Simulation summary

Formula	Symmetry	System	Method	Remark	Result	measured
YZrCu	P4/nmm	-	r2SCAN	-	volume 23 Å³/atom	-
BeHg2Te3	Cmc21	-	r2SCAN	-	lowest optical phonon frequency at Γ (imaginary shown as negative) 22.20 1/cm	-
Si4Ge3Sn	P3m1	-	HSE06	-	formation energy per atom 0.1 eV/atom	-
Rb3Ag3Sb2	R-3m	-	PBEsol	-	lowest optical phonon frequency at Γ (imaginary shown as negative) 41.47 1/cm; average high-frequency dielectric constant 8.231; polarization-averaged long-wavelength refractive index 2.869	-
Cd3Zn2Se2Te3	R3m	-0.75% biaxial strain in the (0001) plane	PBEsol	-	calculated energy gap 0.3 eV	-
Cs4ZnSb2	R-3m	lattice parameters set to Fr4ZnSb2 values	HSE06	-	calculated energy gap 1.3 eV	-
ZnSiN2	R3m	-	PBEsol	without LO-TO splitting	highest-frequency Γ mode without LO–TO splitting 1005 1/cm	-
BaZnSi	P-6m2	-	PET-OMat-S (machine-learned potential)	-	volume 27 Å³/atom	BaZnSi (P63/mmc): volume 26.90 Å³/atom (diffraction)
Sc3Ni6ZnIn2	Immm	-	PBEsol	doubtful: the average over energy may be far from the value at the Fermi level itself, and can even change the other way	D(E) averaged from about 0.4 eV below to about 0.4 eV above E_F 0.668 states/eV per atom	-
Sc3Te2Se	P-3m1	-	PBEsol	-	volume 23 Å³/atom	-
TiNbGe4	F222	-	HSE06	-	compression modulus 143 GPa	-
KAgMgSeS	P-1	-	r2SCAN	-	density 3.464 g cm⁻³; avg. NN distance r_NN 2.587 angstrom; lattice constant a 6.210 angstrom; b-axis length 6.255 angstrom; lattice constant c 7.393 angstrom; Mg-site bond length averaged over the 4 nearest neighbours 2.530 angstrom	-